F1 H1 La1 (No. 216), at 12 GPa | GGA-PBEsol | mean atomic volume: 13.8 Å3/atom
2H graphite (C), (0001) biaxial strain, ε = +2% | LDA | elastic strain energy: 26.66 meV/atom | average in-plane normal stress (+ tensile, − compressive): 23.46 GPa
Al2 C2 Ti1 W3 (No. 187) | MACE-MPA-0 (machine-learned potential) | bulk modulus: 202 GPa
PdFe (P-3m1) | TPSS | calculated electronic band gap: 0.00 eV
As1 P3 Sn2 Zn2 (No. 5) | GGA-PBE | conduction-band effective mass: 0.04 m0
HfZr2MoO8 (P-4m2) | GGA-PBE | a-axis lattice constant: 3.582 Å | cell parameter along the c axis: 10.28 Å | density: 7.364 g/cm³ | mean nearest-neighbour (NN) spacing: 2.095 Å
HfRuSi4 (Amm2), at 4 GPa | PET-OMAD-S (machine-learned potential) | mean atomic volume: 14.0 Å3/atom
RbNiNb2O7 (Pmc21) | PBE+U | formation enthalpy: -2.37 eV per atom
PtCu2 (P-3m1) | GGA-PBE | formation enthalpy: -0.11 eV per atom
Fe2 Ga1 N3 (No. 44), (100) biaxial strain, ε = +2.4% | GGA-PBEsol | near-Fermi-level density of states (DOS, window half-width ≈ 0.2 eV): 0.660 states/eV per atom | elastic strain energy: 12.84 meV/atom | average in-plane normal stress (+ tensile, − compressive): 8.336 GPa
As3 Ga1 In3 P1 (No. 25) | r²SCAN | calculated electronic band gap: 0.37 eV
Al4 Ni3 Pt1 (No. 65) | SevenNet-0 (machine-learned potential) | mean atomic volume: 12.7 Å3/atom
Fe1 Mn3 Si4 (No. 146) | MACE-MPA-0 (machine-learned potential) | mean atomic volume: 11.6 Å3/atom
Ag2 Al1 Co1 (No. 156) | PW91 (remark: doubtful) | net magnetic moment μ: 0.26 μ_B/atom
Ag1 Cu1 Nb2 (No. 99) | LDA | near-Fermi-level density of states (DOS, window half-width ≈ 0.2 eV): 0.885 states/eV per atom | Fermi velocity averaged over the Fermi surface: 3.467 10⁵ m/s
Cd3 Mg1 O8 Zn4 (No. 156), (0001) biaxial strain, ε = -1% | GGA-PBEsol | harmonic average of the effective mass of holes over crystal directions: 0.255 m0 | elastic strain energy: 1.414 meV/atom | average in-plane normal stress (+ tensile, − compressive): -1.548 GPa
LaIn3 (Pm-3m) | GGA-PBE | Poisson's ratio ν<sub>H</sub> in the Hill approximation: 0.263 | polycrystalline longitudinal sound velocity: 3.507 km s⁻¹ | v<sub>t</sub> (polycrystal): 1.989 km s⁻¹ | Debye temperature from elastic constants: 217.9 K; vs experimental value: Debye temperature 168.5 K (calorimetric, from lattice specific heat above 20 K)
Ag4 Ca1 Cd1 La2 (No. 123) | GGA-PBEsol | formation enthalpy: -0.25 eV per atom
Al5 Nb3 (No. 47), (001) biaxial strain, ε = +1.5% | GGA-PBE | calculated electronic band gap: 0.00 eV
PbCl2, sheet, +1.5% biaxial strain in its plane | GGA-PBE | E<sub>vac</sub> − E<sub>CBM</sub>: 4.46 eV
Co2 Ni1 Pt1 (No. 47) | revTPSS | net magnetic moment μ: 1.19 μ_B/atom
Br3 Cl3 Cs2 Pb2 (No. 25) | LDA | calculated lowest direct bandgap: 1.583 eV; vs experimental value: CsPbBr1.5Cl1.5 (alloy, Pnma): band gap 2.6 eV (diffuse reflectance)
orthorhombic ZrRuP, -0.5% [001] uniaxial strain | GGA-PBE | calculated electronic band gap: 0.00 eV; vs experimental value: unstrained ZrRuP (C37, Pnma): band gap 0 eV (a metal, no gap)
MoSe2, sheet, -2% biaxial strain in its plane | r²SCAN | lowest optical phonon frequency at Γ (imaginary shown as negative): 169.8 cm-1